DFT results

Formula	Space group	System	Method	Remark	Result	expt.
monoclinic Al2GaB2N5	Cm	Mg dopant on an Al site (site 1 of 2), 12.5% Mg	PBEsol	-	calculated widest gap near the Fermi level 2.912 eV; calculated gap between filled and empty levels 0.000 eV	-
trigonal SnSSe	P3m1	-	HSE06@PBE	-	calculated widest gap near the Fermi level 0.946 eV; calculated gap between filled and empty levels 0.946 eV	SnSSe (alloy, P-3m1): band gap = 1.59 eV (nanostructure, diffuse reflectance)
orthorhombic chromium trioxide	Ama2	neutral Cr vacancy, 32-atom cell	HSE06	doubtful	calculated widest gap near the Fermi level 2.205 eV; calculated gap between filled and empty levels 2.205 eV; net spin moment of the cell 0.000 μB; largest spin moment on one atom 0.795 μB	undoped CrO3 (Ama2): band gap = 2.0 eV
GaBP2	P-4m2	-	LDA	-	calculated widest gap near the Fermi level 0.313 eV; calculated gap between filled and empty levels 0.313 eV	-
monoclinic Pb2SeTe	Pm	Sb dopant on a Pb site (site 1 of 6), 1 in 12	r2SCAN	-	calculated widest gap near the Fermi level 0.739 eV; calculated gap between filled and empty levels 0.000 eV	undoped PbSe0.5Te0.5 (alloy, Fm-3m): band gap = 0.3 eV (300 K, optical gap)
thortveitite (scandium disilicate)	C2/m	-	PBE	-	calculated widest gap near the Fermi level 4.342 eV; calculated gap between filled and empty levels 4.342 eV	-
MnSe	R-3m	Sb substituting for Mn, 1 in 14	PBEsol	-	calculated widest gap near the Fermi level 0.796 eV; calculated gap between filled and empty levels 0.000 eV	undoped MnSe (NaCl type, Fm-3m): band gap = 2.5 eV
rhombohedral Sn3GeO8	R-3	neutral Sn vacancy, 24-atom cell	PBEsol	-	calculated widest gap near the Fermi level 0.843 eV; calculated gap between filled and empty levels 0.000 eV	-